Formula  Space group  Case  Functional  Result  expt.
Zn4SeS3  I-42m  -  the RPA on the bulk modulus (on r2SCAN's orbitals)  bulk modulus by the RPA 76 GPa  -
hexagonal InGaO₃  No. 194  -  r2SCAN  energy of formation -2.0 eV/atom  -
Mn₄OF₆  No. 137  -  r2SCAN+U  calculated band gap 3.0 eV  -
Fe₃Sn₇  No. 229  -  r2SCAN  density 7.90 g/cm³; energy above competing phases 228 meV/atom; cohesive energy 3.45 eV/atom; states at Fermi level 0.62 per eV per atom  -
LiZnSb  No. 216  -  r2SCAN  relative energy of the ZrBeSi-type form 99 meV per atom  -
Li2B2S5  Cmcm  -  r2SCAN+rVV10  energy of formation -0.8 eV/atom  -
SiAs₄Se₈  No. 81  -  r2SCAN+rVV10  bulk modulus 18 GPa  -
Zr₂Ni₂Be₁₅  No. 166  -  the RPA on the volume (on r2SCAN's orbitals)  volume by the RPA 9.62 Å³ per atom  -
Ti₅Te₄  No. 87  -  the RPA on the volume (on r2SCAN's orbitals)  volume by the RPA 21.62 Å³ per atom  volume 21.65 Å³/atom (diffraction)
TiV3O9  Cc  transition: Curie  HSE06 fit to orders  Curie-Weiss temperature by the fit to orders in HSE06 2 K  -
Sr₂Cu₂O₅ (110) surface  No. 33  -  r2SCAN+U+rVV10  surface energy 0.9 J/m2  -
Fe₁₁Co₅  No. 123  -  r2SCAN  volume 11 Å³/atom  -
LiNbO3-type ZnSnO₃  -  -  r2SCAN, under hydrostatic pressure  bulk modulus under hydrostatic pressure 193.1 GPa  -
MgBeSi₂As₄  No. 82  -  AFQMC on cohesion (against r2SCAN)  correction by AFQMC to the cohesive energy 0.01 eV per atom  -
CaV2O6  C2/m  (111) surface  r2SCAN  surface energy 0.5 J/m2  -
NbS  P-6m2  -  r2SCAN  net moment 0.0 μB/atom  -
Ti₃IrN  No. 74  -  r2SCAN  energy of formation -1.3 eV/atom  -
YCu₂O₄  No. 15  -  G₀W₀@HSE06  least direct gap within one spin by G0W0 from HSE06 2.39 eV; splitting of the conduction edge between the spins by G0W0 from HSE06 0.00 eV; band gap by G0W0 from HSE06 2.29 eV; splitting of the valence edge between the spins by G0W0 from HSE06 0.00 eV  -
C₄H₂O₂SCl₂  No. 15  -  r2SCAN+rVV10  volume 15 Å³/atom  volume 15.96 Å³/atom (296 K, diffraction)
Pd₉Si₂  No. 62  -  r2SCAN  net moment 0.0 μB/atom  -
ZnBeSi₂N₄  No. 7  -  AFQMC on cohesion (with the RPA's size correction)  cohesive energy by AFQMC 5.40 eV per atom; share of the cohesive energy that comes from correlation 37 %  -
monoclinic ZrO₂ (111) surface  No. 14  -  r2SCAN  surface energy 1.4 J/m2  ZrO2 (monoclinic, P21/c): mean surface energy 2.9 J/m² (surface enthalpy, hydrated surface, averaged over facets, calorimetry on nanoparticles)
alpha-Fe₂O₃  -  double counting: following, bands: pbesol, kelvin: 600  PBEsol+DMFT at 600 K  magnetic ions' share of the states at the poorer edge of that gap 49 %  -
Mn₃Os₅  No. 65  -  r2SCAN  energy of formation 0.0 eV/atom  -